DFT results

With DFT-r2SCAN, we obtain for Ge₂Si₃C₂ (R3m, rhombohedral) a near-Fermi-level density of states (DOS, window half-width ≈ 0.4 eV) of 0.121 states/eV per atom.
With DFT-r2SCAN, we obtain for CoAgCu₃ (R3m, rhombohedral) a V/N of 12.7 Å^3/atom.
With PBEsol+DMFT, we obtain for VTi₄S₆Se₄ (P3m1, trigonal) (with the lattice vectors of VSn₄S₆Se₄) a largest screened d-shell local moment in the paramagnetic phase of 1.443 Bohr magnetons, a largest instantaneous d-shell magnetic moment of 2.134 Bohr magnetons and a mass enhancement m*/m of 2.471.
Calculations on K₂S₃ (Cmc2₁, orthorhombic) (+1.6% strain applied along the [100] axis) with DFT-PBEsol yield a V/N of 26.3 Å^3/atom. In the lab, unstrained K2S3 (Cmc21) shows a volume of 27.08 Å³/atom (diffraction).